Computed values

DFT (PBE) run on orthorhombic NiPtW₂ [Pmmm, No. 47] finished: isotropic Poisson ratio (VRH) = 0.343, v_L (polycrystal) = 4.789 km s⁻¹, polycrystalline transverse sound velocity = 2.344 km s⁻¹, Θ_D (elastic) = 320.7 K
DFT (PBEsol) run on cubic GaLi [Fd-3m, No. 227] (remark: doubtful) finished: isotropic Poisson ratio (VRH) = 0.245
DFT (PBEsol) run on zinc-blende AlP [F-43m], on the lattice of GaP finished: isotropic Poisson ratio (VRH) = 0.291, v_L (polycrystal) = 8.035 km s⁻¹, polycrystalline transverse sound velocity = 4.365 km s⁻¹, Θ_D (elastic) = 533.3 K; vs observed: unstrained AlP (F-43m): Debye temperature 687 K (300 K)
DFT (PBEsol) run on cubic Co₂Th [Fd-3m, No. 227] finished: isotropic Poisson ratio (VRH) = 0.379, v_L (polycrystal) = 4.135 km s⁻¹, polycrystalline transverse sound velocity = 1.823 km s⁻¹, Θ_D (elastic) = 248.5 K
PW91 run on L12 trinickel silicide finished: isotropic Poisson ratio (VRH) = 0.293, v_L (polycrystal) = 6.633 km s⁻¹, polycrystalline transverse sound velocity = 3.589 km s⁻¹, Θ_D (elastic) = 539.3 K
DFT (PBEsol) run on cubic Cd₂Zr [Fd-3m, No. 227] finished: isotropic Poisson ratio (VRH) = 0.294, v_L (polycrystal) = 4.413 km s⁻¹, polycrystalline transverse sound velocity = 2.384 km s⁻¹, Θ_D (elastic) = 289.2 K
DFT (PBEsol) run on zincblende cadmium selenide finished: isotropic Poisson ratio (VRH) = 0.365, v_L (polycrystal) = 3.588 km s⁻¹, polycrystalline transverse sound velocity = 1.654 km s⁻¹, Θ_D (elastic) = 182.0 K; vs observed: CdSe (P63mc): Poisson's ratio 0.37, longitudinal speed of sound 3.86 km/s (single crystal, 300 K, piezoelectrically active mode), transverse speed of sound 1.54 km/s (300 K), Debye temperature 181 K
DFT (PBEsol) run on NaCl-type lithium bromide finished: isotropic Poisson ratio (VRH) = 0.230, v_L (polycrystal) = 3.866 km s⁻¹, polycrystalline transverse sound velocity = 2.290 km s⁻¹, Θ_D (elastic) = 279.3 K; vs observed: Poisson's ratio 0.256 (298 K, isotropic value quoted from compiled elastic data), longitudinal speed of sound 3.613 km/s (rock salt, 300 K, Hill average of single-crystal elastic constants, ultrasonic pulse), transverse speed of sound 2.059 km/s (rock salt, 300 K, Hill average of single-crystal elastic constants, ultrasonic pulse), Debye temperature 340 K (from measurements near half the Debye temperature)
DFT (PBEsol) run on cubic sodium thiophosphate (Na₃PS₄) [I-43m, No. 217] finished: isotropic Poisson ratio (VRH) = 0.416
DFT-LDA run on cubic germanium monotelluride finished: isotropic Poisson ratio (VRH) = 0.189, v_L (polycrystal) = 4.370 km s⁻¹, polycrystalline transverse sound velocity = 2.706 km s⁻¹, Θ_D (elastic) = 300.0 K; vs observed: GeTe (R3m): Poisson's ratio 0.27 (resonant ultrasound spectroscopy at room temperature), transverse speed of sound 1.8 km/s (polycrystal, resonant ultrasound spectroscopy), Debye temperature 166 K (calorimetric, low-temperature limit); GeTe (rhombohedral, R3m): longitudinal speed of sound 3.384 km/s (ceramic, 300 K, ultrasonic flaw detector)
MS2 run on δ-tantalum mononitride [Fm-3m, No. 225] finished: isotropic Poisson ratio (VRH) = 0.354, v_L (polycrystal) = 5.792 km s⁻¹, polycrystalline transverse sound velocity = 2.753 km s⁻¹, Θ_D (elastic) = 420.6 K
DFT (PBE) run on NaCl-type hafnium monocarbide finished: isotropic Poisson ratio (VRH) = 0.192, v_L (polycrystal) = 6.201 km s⁻¹, polycrystalline transverse sound velocity = 3.828 km s⁻¹, Θ_D (elastic) = 540.4 K; vs observed: Poisson's ratio 0.17 (rock salt), Debye temperature 549 K (calorimetric, per gram-atom basis, average or preferred value, low-temperature heat capacity)